Calculated properties

NiAs-type PtSb
functional: PBEsol
cell volume per atom: 20.6 Å3/atom
experiment: volume 20.20 Å³/atom (diffraction)